DFT results

Within HSE06 hybrid DFT, InAl5 (P4/mmm) is found to have a lowest q = 0 optical phonon frequency ν_opt (minus sign if imaginary) of 19.95 cm^-1.
InGa2B2As5 (R3m) was studied in r2SCAN meta-GGA, where its lowest q = 0 optical phonon frequency ν_opt (minus sign if imaginary) equals 41.19 cm^-1.
Zn4Sb2IBr (#82) was studied in GGA-PBEsol, where its electron effective mass m* equals 0.09 m₀.
Within r2SCAN meta-GGA, TaAu4 (#12) is found to have a bulk modulus of 183 GPa.
Within GGA-PBEsol, La3In2Si (P-3m1) is found to have a bulk modulus of 58 GPa.
ferroelectric LiNbO3 (R3c) (-1.2% uniaxial strain along [0001]) was studied in GGA-PBEsol, where its volume equals 10.5 Å3/atom. Measurements on unstrained LiNbO3 (R3c) find a volume of 10.62 Å³/atom (293 K, diffraction).
SrAuZnSi2 (I-4m2) was studied in HSE06 hybrid DFT, where its c33 equals 166.6 GPa, its c44 equals 64.49 GPa, its Poisson's ratio (Voigt–Reuss–Hill average) equals 0.227, its speed of sound (longitudinal, polycrystalline) equals 4.712 km/s, its transverse elastic wave velocity in the polycrystal equals 2.799 km/s and its θD from elastic constants equals 343.6 K.
ordered Mg0.5Zn0.5Zr (#99) was studied in MACE-MPA-0 (machine-learned potential), where its volume equals 20.6 Å3/atom.
Within r2SCAN meta-GGA, Bi2O2Se (I4/mmm) is found to have a lattice parameter a of 3.896 angstrom, a length of lattice vector c of 12.29 angstrom, a D_calc of 9.416 g cm⁻³ and a mean nearest-neighbour distance of 2.516 angstrom. As measured, Bi2O2Se (I4/mmm) has a = 3.886, c = 12.207 Å (high-resolution X-ray diffraction).
Within GGA-PBEsol, Ir2RhCu (#25) (remark: without LO-TO splitting) is found to have a top zone-centre optical mode of 237 cm^-1.
Within r2SCAN+D3(BJ), ZrPtS3Te (#156) (+0.5% biaxial strain in the (0001) plane) is found to have a volume of 23.0 Å3/atom.
Cu2CoI4 (I-42m) was studied in MACE-MPA-0 (machine-learned potential), where its volume equals 31.8 Å3/atom.